First-principles data

| Crystal | Symmetry | Case | lab value | Theory | Remark | Result |
|---|---|---|---|---|---|---|
| orthorhombic SnHfGe2O8 | Pmmm | - | - | r2SCAN meta-GGA | - | lowest optical phonon at the zone centre (negative if imaginary) 88.25 cm⁻¹ |
| W5Ag | Cmmm | - | - | optB88-vdW | - | formation energy 0.4 eV per atom |
| hexagonal GaBr2I | P63/mmc | - | - | HISS | - | electron effective mass 0.61 electron masses |
| trigonal Sn2ZrSSe5 | P3m1 | - | - | rVV10 | - | bulk modulus 35 GPa |
| orthorhombic Al2Mg2O5 | Ima2 | - | - | MS1 | - | computed smallest direct gap 3.935 eV |
| monoclinic In2TeSSe | Cc | - | - | SCAN0 | - | computed band gap 3.1 eV |
| trigonal WAlScO6 | P-31c | - | - | vdW-DF3-opt1 | - | hole mass (harmonic mean over directions) 0.915 m_e |
| tetragonal GaFe2Ti3 | P4/mmm | - | - | HSE06 hybrid DFT | - | formation energy -0.1 eV per atom |
| hcp Ir | P63/mmc | - | - | r2SCAN meta-GGA | - | lowest optical phonon at the zone centre (negative if imaginary) 124.5 cm⁻¹ |
| triclinic VMgAgSO3 | P1 | - | - | MACE-MPA-0 (machine-learned potential) | - | volume 19 Å³ per atom |
| monoclinic PdSe2 | P21/c | +2% biaxial strain in the (001) plane | unstrained PdSe2 (Pbca): volume 21.20 Å³/atom (diffraction) | rVV10 | - | volume 23 Å³ per atom |
| L12 AgPt3 | Pm-3m | +2% uniaxial strain along [110], other dimensions held | - | r2SCAN meta-GGA | - | lowest optical phonon at the zone centre (negative if imaginary) 110.5 cm⁻¹ |
| tetragonal Li2KF3 | I4/mmm | - | - | PET-MAD-S 1.6 (machine-learned potential) | - | formation energy -3.1 eV per atom |
| tetragonal Mo2WTa2 | I4mm | - | - | DFT (PBEsol) | - | bulk modulus 261 GPa |
| orthorhombic Ni2W | Immm | -1% biaxial strain in the (001) plane | - | HSE06 hybrid DFT | - | computed band gap 0.0 eV |
| orthorhombic AlB2N3 | Cmc21 | - | - | r2SCAN meta-GGA | - | computed band gap 5.0 eV |
| Heusler TiFe2Sn | Fm-3m | - | - | DFT (PBEsol) | - | formation energy -0.4 eV per atom |
| triclinic InNa3I2Cl4 | P-1 | - | - | r2SCAN+D3(BJ)-ATM | - | volume 29 Å³ per atom |
| monoclinic SbTeSe4 | P2/m | - | - | DFT (PBEsol) | - | bulk modulus 45 GPa |
| La3YB4S12 | Pm | - | - | DFT (PBEsol) | - | static dielectric constant 13 |
| monoclinic HgLiBr3 | C2/m | +1% biaxial strain in the (001) plane, other dimensions held | - | rVV10 | - | computed band gap 1.5 eV |
| monoclinic Zr2P2O | C2/m | - | - | r2SCAN meta-GGA | - | density 4.571 g/cm³; mean distance to the nearest neighbour 2.281 Å; lattice constant a 11.56 Å; lattice constant b 5.236 Å; lattice constant c 7.110 Å; β of the conventional cell 118.4 ° |
| chalcostibite CuSbS2 | - | +0.5% uniaxial strain along [001] | CuSbS2 (Pnma): a = 6.016, b = 3.797, c = 14.499 Å (powder XRD, on the paper's own axes); unstrained CuSbS2 (chalcostibite, Pnma): density 4.95 g/cm³ | r2SCAN meta-GGA | - | lattice constant a 6.079 Å; lattice constant b 3.786 Å; lattice constant c 14.63 Å; density 4.919 g/cm³; mean distance to the nearest neighbour 2.327 Å; shortest distance from Sb to its first shell of neighbours 2.437 Å |
| trigonal SnMgTe2 | P3m1 | - | - | SevenNet-l3i5 (machine-learned potential) | - | elastic constant C44 9.78 GPa; Poisson's ratio (Hill average) 0.350; longitudinal speed of sound in a polycrystal 3.075 km/s; transverse speed of sound in a polycrystal 1.476 km/s; elastic Debye temperature 150.2 K |
| monoclinic Co4LuY3 | Cm | at 7.5 GPa | - | HSEsol | doubtful: it relaxed to a cell whose proportions differ from the given one's by over 8% | volume 17 Å³ per atom |
| cubic BP | - | +1% uniaxial strain along [110] | - | DFT (PBEsol) | - | energy relative to the unstrained cell 1.308 meV/atom; uniaxial stress, positive in tension 3.722 GPa |
| Zr2Ta2SiGe | Imma | - | - | GAM | - | volume 18 Å³ per atom |
| In4AlN4As | Imm2 | - | - | DFT (PBEsol) | without LO-TO splitting | highest zone-center phonon 546 cm⁻¹ |
| rhombohedral AgCa2LiI6 | R3 | - | - | HSE06 hybrid DFT | - | computed smallest direct gap 4.210 eV |
| orthorhombic CuNa4I5 | Immm | - | - | r2SCAN meta-GGA | doubtful | electron effective mass 0.35 electron masses |
| LiSr2AsO | P4/mmm | - | - | r2SCAN meta-GGA | - | electron effective mass 0.21 electron masses |
| monoclinic AlBN2 | Cm | -0.5% biaxial strain in the (100) plane | - | PBEsol on HSE06 bands + SOC | - | electron mobility at 300 K (mean over directions) 137.8 cm²/(V s); electron mobility at 300 K (in the strained plane, on average) 143.8 cm²/(V s); electron mobility at 300 K (normal to the strained plane) 125.7 cm²/(V s) |